Cr2GaN MAX phase: calculated and measured properties

Lattice constant a: calculated: PBEsol 2.859 Å; r2SCAN 2.914 Å | lab: 2.87 Å (MAX phase); 2.882 Å (powder XRD)
Density: calculated: r2SCAN+rVV10 6.77 g/cm³; PBEsol 7.15 g/cm³; r2SCAN 6.7 g/cm³ | lab: 6.82 g/cm³ (hexagonal, calculated from lattice parameters)
Lattice constant c: calculated: r2SCAN 12.74 Å; PBEsol 12.19 Å | lab: 12.77 Å (211 MAX phase); 12.7 Å